First-principles data

When unstrained HfN (Fm-3m) is measured, the volume is 11.53 Å³/atom (diffraction). According to PBEsol, rock salt hafnium nitride (#225) (+2% biaxial strain in the (001) plane) has a cell volume per atom of 11.8 Å^3/atom.
According to MACE-MPA-0 (machine-learned potential), tetragonal PtRhCu2 (#119) has a minimum optical phonon frequency ω_min at the Γ point (imaginary modes negative) of 117.2 cm⁻¹.
At the r2SCAN level, hexagonal close-packed zinc (at 4 GPa) shows a minimum optical phonon frequency ω_min at the Γ point (imaginary modes negative) of 80.03 cm⁻¹.
In experiments on Cd (P63/mmc) at ambient pressure, the volume is 21.59 Å³/atom (diffraction). At the r2SCAN level, hcp cadmium (at 3 GPa) shows a cell volume per atom of 20.5 Å^3/atom.
According to PBEsol, tetragonal ZrInN2 (#123) has a cell volume per atom of 12.4 Å^3/atom.
At the mBJ level, antifluorite lithium telluride (-1.2% uniaxial strain along [111]) shows a CBM effective mass of 0.39 m₀.
According to r2SCAN, cubic Li4I3Br (#221) (remark: doubtful: it includes the strain energy of another functional's geometry) has an alloy formation enthalpy from the Fm-3m parent compounds LiBr and LiI of 18.96 meV/atom.
At the PET-OMAD-S (machine-learned potential) level, marcasite-type RuP2 (Pnnm) shows an isotropic average of the lattice thermal conductivity tensor at 300 K of 37.66 W/(m K) and an average κ_L at 300 K (isotopically pure) of 40.66 W/(m K).
According to PBEsol, cubic Cs3KH4 (#221) has a hole effective mass (harmonic mean over directions) of 0.560 m₀, a G_H of 7.95 GPa, a VRH Young's modulus of 19.25 GPa, a highest Γ-point phonon frequency of the simulation cell of 551.4 cm⁻¹, a ν_VRH of 0.210 and a polycrystalline P-wave velocity of 2.621 km/s.
According to PBEsol, 3R-copper indium oxide (at 3 GPa) has a computed energy gap of 0.43 eV.
Measurements on ZnSe (F-43m) find a Debye temperature of 271 K (calorimetric, extrapolated to 0 K). According to PBEsol, wurtzite zinc selenide has a Debye temperature from elastic constants of 269.9 K.
At the LDA level, CdCS3 (R-3c) (remark: doubtful) shows a hole effective mass (harmonic mean over directions) of 0.822 m₀.
In the lab, BP (adamantine, F-43m) at ambient pressure shows a Debye temperature of 975 K (single crystal). At the PET-OMAD-S (machine-learned potential) level, zinc blende boron phosphide (at 5 GPa) shows a polycrystalline P-wave velocity of 10.82 km/s, a polycrystalline transverse sound velocity of 6.673 km/s and a Debye temperature from elastic constants of 979.6 K.
According to PET-MAD-S 1.6+D3(BJ) (machine-learned potential), tetragonal Li2Zn2AsP (#115) (1 + 1 superlattice) has a G_H of 53.34 GPa, a VRH Young's modulus of 125.6 GPa, a ν_VRH of 0.177, a polycrystalline P-wave velocity of 5.581 km/s, a polycrystalline transverse sound velocity of 3.496 km/s and a Debye temperature from elastic constants of 456.0 K.
At the LDA level, α-germanium telluride (#160) (+3% biaxial strain in the (11-20) plane, other dimensions held) shows an E_strain of 15.92 meV/atom and an average in-plane stress (tensile positive) of 2.918 GPa.
At the optB88-vdW level, La4PTe3 (Pm-3m) shows a cell volume per atom of 32.9 Å^3/atom.
According to MACE-MPA-0 (machine-learned potential), cubic MgRu2 (#227) (remark: without LO-TO splitting) has a highest optical phonon frequency at Γ of 242 cm⁻¹.
According to PBE+D4, scheelite-type NaO4I has a computed energy gap of 1.63 eV.
According to r2SCAN, Ti2CIn (P63/mmc) has a heat of formation of -0.83 eV atom⁻¹.
At the PBEsol level, CsCl-type RuGa shows a bulk modulus of 228 GPa.
According to MACE-MPA-0 (machine-learned potential), rhombohedral RbO3Cl (#160) (on the lattice of RbO3Br) (remark: doubtful: it relaxed to a cell whose proportions differ from the given one's by over 8%) has a bulk modulus of 15 GPa.
According to r2SCAN, hexagonal TiWHfC (#187) has a near-Fermi-level density of states (DOS, window half-width ≈ 0.2 eV) of 0.798 states/eV per atom.
At the PBEsol level, SnOS (P213) (remark: without LO-TO splitting) shows a highest optical phonon frequency at Γ of 517 cm⁻¹.
At the PET-OMAD-S (machine-learned potential) level, tetragonal WMo3 (#123) shows a G_H of 100.1 GPa, a VRH Young's modulus of 267.2 GPa, an elastic tensor component C11 of 433.0 GPa, an elastic tensor component C12 of 187.3 GPa, an elastic tensor component C13 of 186.4 GPa and an elastic tensor component C33 of 434.3 GPa.